First-principles data

## Ti2ZnGa (space group P4/mmm), (111) surface
r2SCAN results
γ_surf: 1.74 J/m2

## ThSe3 (space group P21/m)
r2SCAN+rVV10 results
net magnetization: 0.00 Bohr magnetons per atom

## Cs2NiO2 (space group I4/mmm), start: r²SCAN
DFT (r2SCAN) results
starting DFT (r2SCAN) gap for G0W0: 2.17 eV

## In5CsS8 (space group C2/m)
HSE06 results
theoretical smallest direct gap: 2.46 eV
theoretical Eg (with SOC): 2.37 eV

## cubic GeTe (space group Fm-3m)
rev-vdW-DF2 results
V/N: 27.0 Å³/atom
measured: volume 27.16 Å³/atom (diffraction)

## Sn(SCN)2 (space group P-1)
r2SCAN+rVV10 results
D_calc: 2.87 g/cc
formation energy with respect to competing phases: 357 meV/atom
atomisation energy per atom: 4.81 eV/atom

## Cr7Ba8AsF40 (space group P1)
r2SCAN+U results
shear modulus G: 21 GPa
Young's modulus of elasticity: 56 GPa

## YEu2 (space group P6_3/mmc)
r2SCAN+rVV10 results
theoretical Eg: 0.00 eV

## Ga2Sc6O (space group P2_1/c)
r2SCAN results
remark: the magnetic order is undecided
site magnetic moment (max.): 0.30 μ_B
μ0M: 0.25 T
modulus of the electron spin polarization P(EF): 37 %
energy of the lowest non-ferromagnetic order relative to the ferromagnetic state: 1 meV per magnetic atom

## Tm2Ba3O6 (space group I4/mmm)
HSE06 results
remark: 4f levels left out
theoretical smallest direct gap: 3.90 eV
theoretical Eg (with SOC): 3.91 eV

## TaSc4N5 (space group P6_3/mmc), (10-12)-oriented surface
r2SCAN+rVV10 results
γ_surf: 2.75 J/m2

## Y3AsSe2 (space group Immm)
r2SCAN results
B0: 82 GPa